Simulation summary

crystal, symmetry, system, experiment, theory, remark, result
In2GaAlO6, R3, +3% shear strain between [11-20] and [1-100], -, GGA-PBEsol, -, nearest-neighbor distance averaged over all atoms 1.959 Å; shortest Ga–neighbor distance in the first coordination shell 1.941 Å; longest Ga bond length in the first coordination shell 2.092 Å
zinc-blende InSb, F-43m, -, "highest zone-centre phonon = 179.6 cm⁻¹ (zincblende, 300 K, polarized micro-Raman)", r²SCAN, without LO-TO splitting, highest-frequency Γ mode without LO–TO splitting 174 cm⁻¹
Mo2SeTe3, P3m1, -, -, HSE06@PBE, -, computed energy band gap 1.08 eV
InTlMg10, No. 5, (001) in-plane biaxial strain of -2.4%, -, r²SCAN, -, computed energy band gap 0.00 eV
TlI, No. 216, -, TlI (Cmcm): band gap = 2.79 eV, LDA, -, computed energy band gap 2.14 eV
Pb2SiSe4, P21/c, -1.5% biaxial strain in the (001) plane, -, GGA-PBEsol, -, computed minimum direct band gap 1.306 eV
TaScP2Cl2, No. 10, -, -, PBE+D3(BJ), -, V/N 20.2 Å³/atom
Ir2ZnSi2, P-3m1, -, -, PET-MAD-S 1.6 (machine-learned potential), -, lowest zone-centre optic mode frequency (negative when imaginary) 112.4 cm⁻¹
Ge3Pb5O8, No. 44, -, -, HSE06, -, computed energy band gap 1.40 eV
RhCuO2, No. 166, under 6 GPa, -, GGA-PBE, -, electronic density of states near the Fermi level (within about 0.2 eV) 0.955 states/eV per atom
CaSi6N8, No. 44, -, -, PET-MAD-S 1.6 (machine-learned potential), without LO-TO splitting, highest-frequency Γ mode without LO–TO splitting 1092 cm⁻¹
Sb2SeTe2, -, isolated sheet, -, r²SCAN, without LO-TO splitting, highest-frequency Γ mode without LO–TO splitting 185 cm⁻¹
CrMoN2, P4/mmm, -, -, GGA-PBEsol, -, V/N 9.3 Å³/atom
Na6CSe, No. 166, -, -, SevenNet-l3i5 (machine-learned potential), doubtful: it relaxed to a cell whose proportions differ from the given one's by over 8%, V/N 28.6 Å³/atom
BiSbSeTe2, -, "sheet, +0.8% uniaxial strain in its plane, at right angles to a shortest lattice vector", -, HSE06@PBE, "doubtful: the k-points may have missed a band edge, or a crossing of bands", ionization energy 5.58 eV
Sn2VHfS8, No. 12, -, -, MACE-MPA-0 (machine-learned potential), without LO-TO splitting, highest-frequency Γ mode without LO–TO splitting 323 cm⁻¹